DFT results

Formula & Symmetry & Case & Method & Remark & Cell volume per atom [Å³/atom] & expt. \\
\hline
Bi2Sc4AsTe & Cmmm, #65 & - & MS1 & - & 25.1 & - \\
Zr2S & P6_3/mmc, #194 & ε_[0001] = +0.75%, uniaxial & r²SCAN & - & 20.5 & - \\
Y3TaO7 & C2221 & - & MACE-MPA-0 (machine-learned potential) & - & 13.7 & volume = 13.17 Å³/atom (diffraction) \\
ScInAl2N4 & C2/m & - & MACE-MPA-0 (machine-learned potential) & - & 10.3 & - \\
Mo2CP & P6_3/mmc, #194 & - & r²SCAN & - & 12.7 & - \\
MoCs2O2S2 & C2/c, #15 & - & LDA & doubtful: it relaxed to a cell whose proportions differ from the given one's by over 8% & 25.3 & - \\
Pt7Ru & Fm-3m, #225 & - & PET-OMAD-S (machine-learned potential) & - & 14.8 & - \\
NiLa2P2 & I4/mmm, #139 & (100) biaxial strain, ε = +1.5% & CHGNet 0.3.0 (machine-learned potential) & - & 25.3 & - \\
Al4In2N3Sb3 & P3m1, #156 & - & HISS & - & 20.2 & - \\
CuGe2As3 & Cm, #8 & - & HSEsol & - & 21.4 & - \\
Ti2S & P-3m1, #164 & - & LDA & - & 15.2 & Ti2S (Pnnm): volume = 14.72 Å³/atom (diffraction) \\
ScBrI2 & C2/m, #12 & under 3 GPa pressure & MACE-MPA-0+D3(BJ) (machine-learned potential) & - & 30.7 & - \\
CuLu2La & P4mm, #99 & - & r2SCAN+SOC & - & 26.5 & - \\
In4PAs2Sb & Pmm2, #25 & - & GFN1-xTB (tight binding) & - & 29.0 & - \\
ordered Ba2Sb0.5P0.5 & P4/mmm, #123 & - & r2SCAN+SOC & - & 41.9 & - \\
TeS2 & R-3m & - & rev-vdW-DF2 & - & 24.9 & - \\
PtNiF6 & R-3, #148 & (10-10) biaxial strain, ε = +0.75% & GGA-PBEsol & - & 12.0 & unstrained PtNiF6 (R-3): volume = 12.00 Å³/atom (diffraction) \\
Ca4SnPbTe6 & C2/m & - & LDA & - & 30.8 & - \\
SnCdLiNaS3Se & P1, #1 & - & PBEsol+D3 & - & 24.4 & - \\
PbAg2GeS2Se2 & C2, #5 & - & LDA & - & 22.6 & - \\
BiBa4Te2Br & I4/mmm, #139 & - & GGA-PBEsol & - & 41.5 & - \\
SnAuSr & P6_3/mmc, #194 & - & WC & doubtful: it relaxed to a cell whose proportions differ from the given one's by over 8% & 26.4 & SnAuSr (Pnma): volume = 25.91 Å³/atom (diffraction) \\
RuWTa & Amm2, #38 & - & SevenNet-0 (machine-learned potential) & - & 16.1 & - \\
Zr2HfS2Se4 & P3m1, #156 & (0001) biaxial strain, ε = -1.5% & HSE06+D3(BJ) & - & 22.4 & - \\